Computed values

With HSE, we obtain for Bi<sub>Te</sub> in ordered W<sub>0.5</sub>Mo<sub>0.5</sub>Se<sub>1.75</sub>Te<sub>0.25</sub> (space group #8) (1 in 4) a theoretical maximum gap around the Fermi energy of 0.734 eV, a theoretical gap between the highest occupied and lowest unoccupied levels of 0.488 eV, a total magnetic moment per cell of 1 μB and a highest spin magnetic moment among all atomic sites of 0.268 μB. Calculations on neutral Sb<sub>As</sub> (site 1 of 2) in ordered GaP<sub>0.4</sub>As<sub>0.4</sub>Sb<sub>0.2</sub> (space group #8) (30-atom cell) with r2SCANh yield a theoretical maximum gap around the Fermi energy of 0.513 eV and a theoretical gap between the highest occupied and lowest unoccupied levels of 0.513 eV. Calculations on Zn<sub>In</sub> in ordered Sc<sub>0.8</sub>In<sub>0.2</sub>N (space group #139) (1 in 5) with GGA-PBE yield a theoretical maximum gap around the Fermi energy of 0.227 eV and a theoretical gap between the highest occupied and lowest unoccupied levels of 0.000 eV. With PBE0@PBE, we obtain for SSeTeZn<sub>3</sub> (space group #156) a theoretical maximum gap around the Fermi energy of 1.867 eV and a theoretical gap between the highest occupied and lowest unoccupied levels of 1.867 eV. With revPBE+D3(BJ), we obtain for ordered Sn<sub>0.75</sub>Si<sub>0.25</sub>O<sub>2</sub> (space group #65) a theoretical maximum gap around the Fermi energy of 0.980 eV and a theoretical gap between the highest occupied and lowest unoccupied levels of 0.980 eV. With HSE06@PBE, we obtain for Pb substituting for Ba (site 3 of 3) in Ba4Nb2O9 (space group P63/m) (1 in 8) a theoretical maximum gap around the Fermi energy of 4.335 eV and a theoretical gap between the highest occupied and lowest unoccupied levels of 4.335 eV. Calculations on ordered PbZr<sub>0.5</sub>Ti<sub>0.5</sub>O<sub>2</sub>S (space group #107) with LDA yield a theoretical maximum gap around the Fermi energy of 1.224 eV and a theoretical gap between the highest occupied and lowest unoccupied levels of 1.224 eV. With HSE, we obtain for Ge<sub>Al</sub> (3-fold site) in Al<sub>2</sub>CS (space group #160) (7.14% Ge) a theoretical maximum gap around the Fermi energy of 1.560 eV and a theoretical gap between the highest occupied and lowest unoccupied levels of 0.000 eV. Calculations on a neutral C vacancy (next to 3 Ge and 1 Si) in GeSi2C3 (space group P3m1) (24-atom cell) with GGA-PBE (remark: doubtful) yield a theoretical maximum gap around the Fermi energy of 0.748 eV. Calculations on K<sub>5</sub>RbS<sub>6</sub> (space group #38) with PBE+D3 yield a theoretical maximum gap around the Fermi energy of 1.389 eV and a theoretical gap between the highest occupied and lowest unoccupied levels of 1.389 eV. With HSE06@PBE, we obtain for LiBSiO4 (space group I-4) a theoretical maximum gap around the Fermi energy of 8.476 eV and a theoretical gap between the highest occupied and lowest unoccupied levels of 8.476 eV. Calculations on P<sub>O</sub> in MgO (1 in 16) with PBEsol0 yield a theoretical maximum gap around the Fermi energy of 3.968 eV, a theoretical gap between the highest occupied and lowest unoccupied levels of 0.000 eV, a total magnetic moment per cell of 1 μB and a highest spin magnetic moment among all atomic sites of 0.326 μB. Experiment gives undoped MgO (magnesia, Fm-3m) a band gap of 7.8 eV. With LDA+U, we obtain for cubic perovskite F<sub>3</sub>KMn (remark: not the ground state) a theoretical maximum gap around the Fermi energy of 2.509 eV and a theoretical gap between the highest occupied and lowest unoccupied levels of 2.509 eV. Calculations on stannite Cu<sub>2</sub>S<sub>4</sub>SnZn with GGA-PBE (remark: doubtful) yield a theoretical maximum gap around the Fermi energy of 0.480 eV. With LDA, we obtain for Ga<sub>3</sub>O<sub>7</sub>P (space group #160) a theoretical maximum gap around the Fermi energy of 3.319 eV and a theoretical gap between the highest occupied and lowest unoccupied levels of 3.319 eV. With r2SCAN+rVV10, we obtain for demicheleite-(Br) (BiSBr) (space group Pnma) a theoretical maximum gap around the Fermi energy of 2.246 eV and a theoretical gap between the highest occupied and lowest unoccupied levels of 2.246 eV. When it is measured, the band gap is 1.95 eV (experimental value quoted from Springer Materials).